Calculated properties

Task: estimate the GGA-PBEsol result for Mg3ScGaO6 (magnesium scandium gallium oxide) in R3m, #160.
Answer: V/N 12 Å³ per atom

Q: What does GGA-PBEsol give for Sc2GaAlO6 (scandium gallium aluminum oxide) in R3, #146?
A: The V/N is 10 Å³ per atom.

Task: estimate the GGA-PBEsol result for CaZn2Si2 (calcium zinc silicide) in Imm2, #44.
Answer: V/N 18 Å³ per atom

Q: What does GGA-PBE give for Ca2WN2 (calcium tungsten nitride) in C2/m, #12?
A: The V/N is 17 Å³ per atom.

Q: What does SCAN give for fcc Ir in Fm-3m?
A: The V/N is 14 Å³ per atom.
Measurements on it find a volume of 14.15 Å³/atom (diffraction).

Q: What does PET-OMat-S (machine-learned potential) give for LaFe3Sn2 intermetallic in P6/mmm, #191?
A: The V/N is 19 Å³ per atom.

Q: What does PBE+D3(BJ) give for Ga2SeS in P-3m1, #164 (P-3m1 ordered phase, 0% dissimilar pairs)?
A: The V/N is 23 Å³ per atom.

Task: estimate the GGA-PBE result for Dy2NiAl12 intermetallic in P4/nbm, #125.
Answer: V/N 19 Å³ per atom